Calculated properties

r²SCAN+rVV10 gives ordered LiCl0.8Br0.2 in #139 (at 16 GPa) (remark: without LO-TO splitting) a top optical phonon of 488 cm⁻¹. When LiCl0.8Br0.2 (alloy, Fm-3m) is measured, the highest zone-centre phonon is 189 cm⁻¹ (film, 295 K, far-infrared transmission minimum).
GGA-PBEsol gives Na2PtH6 in #225 (+3% biaxial strain in the (001) plane) (remark: without LO-TO splitting) a top optical phonon of 2111 cm⁻¹.
GGA-PBEsol predicts that KLaO2 in #166 (on the lattice of KGdO2) (remark: without LO-TO splitting) has a top optical phonon of 464 cm⁻¹.
GGA-PBEsol predicts that InGa2Sb2As in #44 (remark: without LO-TO splitting) has a top optical phonon of 248 cm⁻¹.
GGA-PBE predicts that ordered Mg0.5Zn0.5O in #115 (+1.5% shear strain between [100] and [001]) (remark: without LO-TO splitting) has a top optical phonon of 518 cm⁻¹.
SevenNet-0 (machine-learned potential) gives Ti5SnC6 in #12 (remark: without LO-TO splitting) a top optical phonon of 654 cm⁻¹.
PET-OMAD-S (machine-learned potential) gives ordered Ge0.25Si0.75 in #10 (+0.5% uniaxial strain along [100]) (remark: without LO-TO splitting) a top optical phonon of 487 cm⁻¹. In experiments on Ge0.25Si0.75 (diamond-type random alloy, Fd-3m), the highest zone-centre phonon is 502 cm⁻¹ (film, 300 K, Raman scattering).
r²SCAN gives 4H-SiC in #186 (+3% uniaxial strain along [0001]) (remark: without LO-TO splitting) a top optical phonon of 880 cm⁻¹. Experimentally, unstrained SiC (3-layer polytype, F-43m) has a highest zone-centre phonon of 795 cm⁻¹ (Raman).